Crystal; Symmetry; System; Method; Remark; Result; expt.
orthorhombic palladium monogermanide; -; (010) facet, 3.6 Å thick; revPBE; -; WF 4.58 eV; -
Sc3In2N5; R-3m; neutral N vacancy (next to 6 In), 30-atom cell; optB88-vdW; -; "calculated maximum gap around the Fermi energy 0.396 eV; calculated energy gap between occupied and unoccupied states 0.000 eV"; -
orthorhombic TiGeSi; Fdd2; (100) facet, 3.7 Å thick; PBEsol; -; density of states within about 0.4 eV of the Fermi energy 0.750 states/eV per atom; -
Ag2HgSiTe4; I-42m; (100) surface, 12.6 Å film; PBEsol; -; γ_surf 0.39 J/m²; -
WMo2Se6; Cm; -; PBE+D3(BJ); -; "unit-cell edge length a 12.81 Å; b-axis lattice constant 3.282 Å; c 9.879 Å"; -
ZrN; P63/mmc; (10-10) surface, 5.5 Å film; r²SCAN; doubtful: it includes the strain energy of another functional's geometry; γ_surf 2.12 J/m²; -
trigonal CdHgTe2; P3m1; (11-20) facet, 9.2 Å thick; B3LYP+D4; -; E_vac − E_VBM 5.75 eV; -
D022 NbPd3; I4/mmm; (100) surface, 3.9 Å film; PBE; doubtful: it includes the strain energy of another functional's geometry; γ_surf 1.93 J/m²; -
tetragonal RuRhAl2; P4/mmm; (110) facet, 10.5 Å thick; r²SCAN; doubtful: it includes the strain energy of another functional's geometry; γ_surf 2.38 J/m²; -
trigonal SnSi3C4; P3m1; (11-20) facet, 8.0 Å thick; PBEsol; -; E_vac − E_VBM 5.02 eV; -
hexagonal Zr3MoN4; P-6m2; (11-20) facet, 7.8 Å thick; r²SCAN; -; density of states within about 0.2 eV of the Fermi energy 0.555 states/eV per atom; -
NiFe; R-3m; (11-20) surface, 4.9 Å film; PBEsol; -; γ_surf 2.61 J/m²; -
wurtzite mercury telluride; -; (11-20) facet, 4.6 Å thick; SevenNet-0 (machine-learned potential); -; γ_surf 0.03 J/m²; -
InGaAl2N4; P-42m; -; PBE0@PBE; -; "calculated maximum gap around the Fermi energy 3.767 eV; calculated energy gap between occupied and unoccupied states 3.767 eV"; -
trigonal CoAl2; P-3m1; (11-20) facet, 4.1 Å thick; BLYP; -; calculated VBM–CBM gap 0.00 eV; -
trigonal Ge2As2Te5; P-3m1; neutral tellurium monovacancy (next to 3 As), relative to the pure elements, supercell of 36 atoms; MACE-MPA-0 (machine-learned potential); doubtful: it includes the strain energy of another functional's geometry; formation energy E_f 1.15 eV; -
BiSbTe3; P2/m; -; PBE+D3(BJ); -; average layer-to-layer distance 10.05 Å; -
cubic In4P3Sb; P-43m; neutral indium monovacancy, 32-atom simulation cell; r²SCAN; -; "average outward breathing displacement of the defect's nearest neighbours -0.639 Å; largest displacement of a host atom 2.285 Å"; -
InAlSe2; -; sheet; HSE06; -; calculated VBM–CBM gap 2.32 eV; -
OsSe2; Pa-3; Br substituting for Se, 1 in 16; PBE; -; density of states within about 0.4 eV of the Fermi energy 0.105 states/eV per atom; -
monoclinic LaYTa2O8; P2; neutral oxygen monovacancy (site 2 of 4), 24-atom simulation cell; HSE06@PBE; -; "calculated maximum gap around the Fermi energy 3.492 eV; calculated energy gap between occupied and unoccupied states 2.112 eV"; -
PtSn4; Ccce; (110) surface, 8.4 Å film; r²SCAN; -; γ_surf 0.58 J/m²; -
rhombohedral aluminum carbide; R-3m; (11-20) facet, 8.3 Å thick; B3LYP; -; calculated VBM–CBM gap 2.13 eV; bulk Al4C3 (R-3m): band gap 2.3 eV (single crystal, optical absorption)
monoclinic WMoTe4; Cm; isolated sheet, 2 ML; r²SCAN+rVV10; doubtful; E_vac − E_CBM 3.88 eV; -
testibiopalladite (PdSbTe); -; (001) facet, 10.0 Å thick; PBE; -; γ_surf 0.37 J/m²; -
trigonal germanium diselenide; P-3m1; phosphorus atom occupying a selenium lattice site, 12.5% P doping; rev-vdW-DF2; -; "unit-cell edge length a 3.822 Å; c 5.802 Å; average bond length at the dopant site (3 nearest neighbors) 2.478 Å; relative change in mean atomic volume 1.716 %"; -
D03 Fe3Ni; -; silver atom occupying a nickel lattice site, substituted fraction x = 1/8; AM05; -; "density of states within about 0.4 eV of the Fermi energy 1.080 states/eV per atom; spin polarization around the Fermi energy -51.02 %; total magnetization of the cell 67.53 μ_B; largest single-site spin moment (m_max) 2.660 μ_B"; -
nickel; -; film with its surfaces parallel to the (0001) planes, about 10 Å thick, with gold in place of the outermost nickel; r²SCAN; -; "density of states within about 0.2 eV of the Fermi energy 0.927 states/eV per atom; spin polarization around the Fermi energy -71.66 %; largest single-site spin moment (m_max) 0.750 μ_B"; -
monoclinic H4MnO2BrCl; Cm; -; HSEsol; not the ground state; calculated VBM–CBM gap 4.55 eV; -
monoclinic AlB3N4; Pm; neutral boron monovacancy (site 3 of 3), 32-atom simulation cell; rev-vdW-DF2; -; "average outward breathing displacement of the defect's nearest neighbours 0.237 Å; largest displacement of a host atom 0.539 Å"; -
Hg2ZnTe3; Cm; Cd substituting for Zn, 1 in 5; LDA; -; "unit-cell edge length a 7.739 Å; b-axis lattice constant 13.40 Å; c 4.450 Å; average bond length at the dopant site (4 nearest neighbors) 2.768 Å; relative change in mean atomic volume 1.349 %"; -
orthorhombic SrCuO2; -; -; LDA; -; ΔHf -2.07 eV/atom; -